[PBEsol] Pb3ZrTi2O9 (Cm, no. 8): unit cell dimension a = 10.11 Å, b lattice parameter = 5.600 Å, unit-cell edge length c = 6.974 Å, calculated density = 8.024 g cm⁻³, avg. NN distance rNN = 2.011 Å, β angle of the conventional unit cell = 92.77 deg
[LDA] TiCu (Amm2, no. 38), -2% strain applied along the [100] axis: electronic DOS in a window of about ±0.2 eV centered on the Fermi energy = 0.952 states/eV per atom, strain energy per atom = 2.274 meV atom⁻¹, axial stress under uniaxial loading (tensile positive) = -2.609 GPa
[PBE] GeSiO4 (P2_1/c, no. 14), +2% strain applied along the [001] axis: theoretical E_gap = 2.57 eV
[PET-MAD-S 1.6 (machine-learned potential)] Nb2Mo2CP3 (P3m1, no. 156): average volume per atom = 14.0 A^3/atom
[PBEsol] AgCuAl2 (P-6m2): average volume per atom = 14.7 A^3/atom
[EAM (force field)] Co5PdNi (Cm): Voigt–Reuss–Hill shear modulus = 55.37 GPa, E_VRH = 150.0 GPa, Poisson's ratio (Hill) = 0.354, longitudinal sound velocity vl (polycrystalline) = 5.145 km s⁻¹, vt (polycrystal) = 2.444 km s⁻¹, elastic-constant Debye temperature TD = 359.9 K
[HSE06] Hf2TiS3Se3, isolated sheet: VBM depth below vacuum = 6.12 eV
[PBEsol] ZrWO5 (Pmn2_1, no. 31): ΔHf = -2.66 eV atom⁻¹
[PBEsol] theta-tantalum(III) nitride (P-6m2, no. 187), (0001) biaxial strain, ε = +0.5%: electronic DOS in a window of about ±0.2 eV centered on the Fermi energy = 0.036 states/eV per atom, strain energy per atom = 1.298 meV atom⁻¹, average in-plane stress (σxx + σyy)/2 (tensile > 0) = 4.064 GPa
[LDA] D03 Fe3Ga (remark: doubtful: it includes the strain energy of another functional's geometry): ΔHf = -0.08 eV atom⁻¹
[SevenNet-0 (machine-learned potential)] FeSbI (Pmn21) (remark: doubtful: it relaxed to a cell whose proportions differ from the given one's by over 8%): Voigt–Reuss–Hill shear modulus = 32.76 GPa, E_VRH = 82.15 GPa, Poisson's ratio (Hill) = 0.254, longitudinal sound velocity vl (polycrystalline) = 3.645 km s⁻¹, vt (polycrystal) = 2.093 km s⁻¹, elastic-constant Debye temperature TD = 245.0 K
[PET-OMat-S (machine-learned potential)] CaMnBi2 (P4/nmm, no. 129), (110) biaxial strain, ε = -2%: average volume per atom = 27.2 A^3/atom; vs measured: unstrained CaMnBi2 (P4/nmm): volume = 28.05 Å³/atom (diffraction)
[AM05] MgAl (P4/mmm): electronic DOS in a window of about ±0.4 eV centered on the Fermi energy = 0.396 states/eV per atom
[LDA] InVTe3 (P3m1), -1% biaxial strain in the (0001) plane: total magnetic moment per atom = 0.40 μB per atom
[PBE] Al2AsSb (R3m, no. 160), (10-10) biaxial strain, ε = +0.8% (remark: without LO-TO splitting): ω_max(Γ) = 340 1/cm
[r²SCAN] VWCN (R3m, no. 160), +1% strain applied along the [0001] axis: average Poisson strain = -0.228 %
[PBE] Hf2Fe21C6 (Fm-3m, no. 225): total magnetic moment per atom = 1.30 μB per atom
[LDA] MgCl2, sheet: VBM depth below vacuum = 8.22 eV
[PBE+D3(BJ)] HfSTe (P3m1), +2% uniaxial strain along [11-20]: average volume per atom = 25.4 A^3/atom
[PBE] SnGeSi4O12 (C2), +2% biaxial strain in the (001) plane: average volume per atom = 14.8 A^3/atom
[PBE+U] HfTi2GeO8 (Imm2, no. 44), lattice fixed to that of HfSn2GeO8: hole effective mass mh* harmonically averaged over directions = 2.028 mₑ
[PBE] In2NSb (Cm, no. 8), -3.6% strain applied along the [100] axis: average volume per atom = 24.6 A^3/atom
[LDA] NbMoN2 (P-3m1, no. 164), -4.5% strain applied along the [0001] axis: electronic DOS in a window of about ±0.2 eV centered on the Fermi energy = 0.395 states/eV per atom, mean Fermi speed = 5.880 10⁵ m/s
[PBE] Ti4TeS3 (P-6m2, no. 187): average volume per atom = 16.3 A^3/atom